Calculated properties

| Crystal | Symmetry | System | Method | Remark | Result | expt. |
|---|---|---|---|---|---|---|
| rhombohedral Sc6InN7 | #166 | biaxial ε∥ = +3%, (0001) plane | PET-MAD-S 1.6 (machine-learned potential) | - | average volume per atom 12.0 Å³ per atom | - |
| cubic BaSnZrNbO6 | #216 | - | DFT (PBE) | - | mean density of states in a window of roughly ±0.2 eV centred on EF 0.340 states/eV per atom | - |
| InGa2As3 | Pm | Pm order with 50% unlike pairs | DFT (PBEsol) | - | E_f -0.25 eV atom⁻¹ | - |
| monoclinic ZrO2 | P21/c | +1.6% biaxial strain in the (010) plane, other dimensions held | MACE-MPA-0 (machine-learned potential) | - | strain energy 7.750 meV/atom; mean in-plane normal stress in the tension-positive convention 6.143 GPa | - |
| HfZrSe4 | - | nanosheet, +2.4% in-plane uniaxial strain perpendicular to the shortest lattice vector, other dimensions fixed | HSEsol | - | calculated minimum vertical band gap 1.125 eV | - |
| Ag3AsSe3 | R3c | - | DFT (PBE) | - | cell parameter a 11.42 angstrom; c 9.313 angstrom; theoretical density 6.019 g/cm3; nearest-neighbor distance averaged over all atoms 2.504 angstrom; min. Ag–1NN distance 2.564 angstrom; longest Ag bond length in the first coordination shell 2.861 angstrom | a = 11.299, c = 8.759 Å (diffraction) |
| rhombohedral ScBiAl2O6 | #146 | - | DFT (PBE) | - | E_f -2.62 eV atom⁻¹ | - |
| Zr3Hf3N8 | R-3m | - | BLYP | - | average volume per atom 13.9 Å³ per atom | - |
| rhombohedral Mn2FeCuSb2 | #160 | - | DFT (PBE) | - | E_f 0.06 eV atom⁻¹ | - |
| tetragonal BeMg3O4 | #121 | - | DFT (PBEsol) | - | theoretical density 2.892 g/cm3; nearest-neighbor distance averaged over all atoms 1.798 angstrom; cell parameter a 4.413 angstrom; c 8.605 angstrom; mean bond length between the Mg site and its 4 nearest neighbours 1.971 angstrom | - |
| CoNiSi4 | P4/mmm | -2.4% biaxial strain in the (001) plane | revPBE | - | average volume per atom 13.0 Å³ per atom | - |
| Heusler MnNi2In | - | - | PW91 | - | E_f -0.09 eV atom⁻¹ | formation enthalpy -97.99 kJ/mol (298 K, direct reaction calorimetry) |
| monoclinic TiNbVN3 | #15 | - | DFT (PBEsol) | - | mean density of states in a window of roughly ±0.4 eV centred on EF 0.554 states/eV per atom | - |
| AlB3Sb4 | P-43m | +6.75% shear strain between [001] and [110] | revTPSS | - | strain energy 18.77 meV/atom; shear stress 4.330 GPa | - |
| trigonal VHfTaSe6 | #156 | - | DFT-LDA | - | mean density of states in a window of roughly ±0.2 eV centred on EF 0.510 states/eV per atom; spin polarization near the Fermi level 11.69 %; max. atomic spin moment ms 0.837 μ_B | - |
| rhombohedral Co3Pd | #166 | biaxial ε∥ = -2%, (0001) plane | DFT (PBEsol) | - | cell parameter a 2.505 angstrom; c 24.94 angstrom; theoretical density 10.41 g/cm3; nearest-neighbor distance averaged over all atoms 2.448 angstrom; min. Pd–1NN distance 2.505 angstrom; longest Pd bond length in the first coordination shell 2.638 angstrom | - |
| MoTe2 | - | nanosheet | HSEsol | - | ionization potential 5.30 eV | - |
| tetragonal BaSc2ZrO6 | #123 | - | DFT (PBEsol) | - | E_f -3.01 eV atom⁻¹ | - |
| hexagonal ScAl3C3 | #194 | -0.5% axial strain in the [0001] direction | HSE03 | doubtful: the step to a band edge, which was taken from another method's bands, may not hold here | calculated bandgap 0.52 eV | - |
| hexagonal WPI | #187 | - | PBE+D3(BJ) | - | E_f 0.20 eV atom⁻¹ | - |
| C15 SrPd2 | - | in the SrRh2 lattice | RPBE | - | mean density of states in a window of roughly ±0.2 eV centred on EF 0.390 states/eV per atom | - |
| chalcopyrite BeSiN2 | - | - | MACE-MPA-0 (machine-learned potential) | - | average volume per atom 8.5 Å³ per atom | BeSiN2 (Pna21): volume 8.36 Å³/atom (diffraction) |
| CdI2-type PtSe2 | - | biaxial ε∥ = +1.5%, (0001) plane | PBE+D3(BJ) | - | cell parameter a 3.828 angstrom; c 4.723 angstrom; theoretical density 9.781 g/cm3; nearest-neighbor distance averaged over all atoms 2.539 angstrom; min. Pt–1NN distance 2.539 angstrom; longest Pt bond length in the first coordination shell 2.539 angstrom | unstrained PtSe2 (Cd(OH)2 type, P-3m1): a = 3.728, c = 5.081 Å (293 K, X-ray powder diffraction); unstrained PtSe2 (P-3m1): density 9.53 g/cm³ |
| rock-salt TiC | #225 | - | DFT (PBEsol) | - | mean density of states in a window of roughly ±0.2 eV centred on EF 0.150 states/eV per atom; Hill-averaged shear modulus GH 188.3 GPa; modulus of elasticity (Hill average) 457.2 GPa; C11 556.4 GPa; C12 121.7 GPa; C44 171.1 GPa | shear modulus 186 GPa (single crystal, 298 K), Young's modulus 450 GPa (fibre), C11 500 GPa (NaCl structure), C12 113 GPa (NaCl structure), C44 178.8 GPa |
| monoclinic MgMnO2 | #12 | in the CdMnO2 lattice | BLYP | - | magnetic moment per atom 0.00 Bohr magnetons per atom | - |
| orthorhombic Ta2O5 | #65 | -1.6% axial strain in the [001] direction | HSE06@PBE | - | calculated minimum vertical band gap 4.651 eV | unstrained Ta2O5 (Amm2): band gap 4.0 eV (powder, diffuse reflectance) |
| tetragonal Si2C3 | #119 | applied [110]–[001] shear of +3.6% | MEAM (force field) | - | strain energy 4.512 meV/atom; shear stress 5.650 GPa | - |
| tetragonal Zr3Mn | #123 | - | DFT (PBE) | - | E_f -0.01 eV atom⁻¹ | - |
| HfSiC2 | P3m1 | -1.5% biaxial strain in the (0001) plane | PET-MAD-S 1.6 (machine-learned potential) | - | average volume per atom 12.8 Å³ per atom | - |
| orthorhombic P2Se5 | #43 | - | DFT (PBEsol) | - | longest Se bond length in the first coordination shell 2.355 angstrom | - |
| orthorhombic HfZr3Si4 | #59 | - | optB88-vdW | - | mean density of states in a window of roughly ±0.4 eV centred on EF 0.458 states/eV per atom | - |
| monoclinic TaNbP2 | #5 | biaxial ε∥ = +1%, (010) plane | PET-OMat-S (machine-learned potential) | - | average volume per atom 16.2 Å³ per atom | - |